Computed values

| crystal | symmetry | system | experimental value | method | remark | result |
|---|---|---|---|---|---|---|
| Sc3RhGaAl2SnGe | Imm2 | - | - | hybrid DFT (HSE06) | - | DOS near EF (about ±0.4 eV) 0.260 states/eV per atom |
| Li7Mg5Ni4Ag2 | Cm | (001) biaxial strain, ε = -0.5% | - | DFT (r2SCAN) | - | longest Ni–X distance (X = first-shell neighbor) 3.304 Å; strain along the (001) plane normal 0.323 % |
| CsRbMnCl4Br2 | I-4m2 | with the lattice vectors of CsKMnCl4Br2 | - | PBEsol+U | - | maximum spin magnetic moment on a single atom 3.570 μ_B |
| Sn7Ge5Pb2 | Cm | - | - | N12 | - | DOS near EF (about ±0.4 eV) 0.131 states/eV per atom |
| InS | P63/mmc | - | - | PBEsol+D3(BJ) | - | hole effective mass (harmonic mean over directions) 0.317 mₑ |
| BaAs2O6 | C2/c | - | - | hybrid DFT (HSE06) | - | calculated energy gap 4.9 eV |
| HfTi2Te6 | P-31m | (0001) biaxial strain, ε = -1.2% | - | HSE06+D3(BJ) | doubtful: the average over energy may be far from the value at the Fermi level itself, and can even change the other way | DOS near EF (about ±0.2 eV) 0.248 states/eV per atom |
| GeSbGaTe4 | - | 2D sheet | - | DFT (PBEsol) | - | heat of formation -0.1 eV per atom |
| BaMnAlIn2 | P4/mmm | - | - | DFT (PBEsol) | without LO-TO splitting | maximum zone-center phonon frequency (no LO-TO splitting) 391 cm^-1 |
| Co6PdGe4 | P3m1 | - | - | vdW-DF2 | doubtful: it includes the strain energy of another functional's geometry | heat of formation 0.3 eV per atom |
| V2CSb | P63/mmc | - | - | DFT (PBEsol) | - | volume per atom 13 Å³ per atom |
| CoCu4 | P42/m | - | - | MACE-MPA-0 (machine-learned potential) | - | heat of formation 0.1 eV per atom |
| CaTiN2 | P3m1 | - | - | TASK | - | hole effective mass (harmonic mean over directions) 0.708 mₑ |
| Mn7CuO8 | P4/mmm | - | - | DFT (r2SCAN) | not the ground state | volume per atom 11 Å³ per atom |
| Mg4Se3S | P-43m | - | - | SevenNet-0 (machine-learned potential) | - | polycrystalline longitudinal sound velocity 4.961 km s⁻¹; transverse sound velocity vt of the polycrystalline aggregate 2.472 km s⁻¹; Debye temperature derived from elastic moduli 278.8 K |
| La2MnCo3As4 | P-4m2 | - | - | PBEsol+DMFT | - | maximum dynamically screened moment of a d shell in the paramagnetic state 3.357 μ_B; maximum instantaneous local moment of a d shell 3.542 μ_B |
| MoMn3 | Cmcm | - | - | optB86b-vdW+SOC | - | magnetization M 0.7 μB/atom |
| RhPtNiGa | F-43m | (110) biaxial strain, ε = +1.5% | - | DFT (r2SCAN) | - | DOS near EF (about ±0.2 eV) 0.814 states/eV per atom; average vF 2.188 10⁵ m/s; spin polarization near the Fermi level -78.84 %; maximum spin magnetic moment on a single atom 0.961 μ_B; orbital moment m_orb of the most strongly magnetic element 0.059 μ_B; energy difference ΔE with respect to the unstrained lattice 1.655 meV/atom |
| chalcopyrite copper gallium telluride | - | +1% [110] uniaxial strain | - | PET-OMat-S (machine-learned potential) | - | energy difference ΔE with respect to the unstrained lattice 0.586 meV/atom; uniaxial stress σ (positive in tension) 0.648 GPa |
| NaCl-type plutonium arsenide | - | - | ordered moment = 0.75 μB (for Pu, at a low temperature, by neutron diffraction, on a single crystal) | PBEsol+SOC | - | DOS near EF (about ±0.2 eV) 3.138 states/eV per atom; maximum spin magnetic moment on a single atom 4.478 μ_B; maximum on-site orbital magnetic moment (absolute value) 2.892 μ_B |
| Gd4SnPTe2 | Imma | ordered, space group C2/m, 46% unlike pairs | - | DFT (r2SCAN) | - | DOS near EF (about ±0.4 eV) 0.335 states/eV per atom; spin polarization near the Fermi level 8.97 %; maximum spin magnetic moment on a single atom 7.096 μ_B; E − E(P2/m order, 46% unlike pairs) 0.535 meV/atom |
| BaSrScBiO6 | R3 | - | - | hybrid DFT (HSE06) | doubtful | hole effective mass (harmonic mean over directions) 2.293 mₑ |
| NbV5 | P-3m1 | - | - | RPA@r2SCAN | - | heat of formation 0.0 eV per atom |
| Mn6Fe3Co2Ni | Cc | - | - | DFT (r2SCAN) | - | DOS near EF (about ±0.4 eV) 1.271 states/eV per atom; E − E(Cm order, 67% unlike pairs) 0.349 meV/atom |
| C6H9GaF3NO | P21/c | - | - | r2SCAN+D4 | doubtful: it includes the strain energy of another functional's geometry | heat of formation -0.7 eV per atom |
| Mg4Au3Sb | I4/mmm | - | - | DFT (PBEsol) | - | heat of formation -0.5 eV per atom |
| NaTiSe4 | P21/c | (010) biaxial strain, ε = +1% | unstrained NaTiSe4 (P21/c): volume = 23.86 Å³/atom (diffraction) | DFT (r2SCAN) | - | volume per atom 25 Å³ per atom |
| SrPbO3 (strontium plumbate) | Pm-3m | - | - | rMS-RPBEl | - | DOS near EF (about ±0.2 eV) 0.188 states/eV per atom |
| Cu2NiO2 | C2/c | 90° spiral spin structure | - | hybrid DFT (HSE06) | doubtful: the k-mesh, or the interpolation on it, may be too coarse | energy measured from the state obtained with initially parallel spins 7.220 meV per Ni atom |
| Ba2Ca2LiZn | Amm2 | - | - | DFT (r2SCAN) | - | heat of formation -0.1 eV per atom |
| Ag | R-3m | - | Ag (Fm-3m): volume = 17.06 Å³/atom (diffraction) | SOGGA | - | volume per atom 16 Å³ per atom |
| LiZrNiIn | P-43m | - | - | optB86b-vdW | doubtful: it includes the strain energy of another functional's geometry | energy relative to the F-43m ordering 174.6 meV/atom |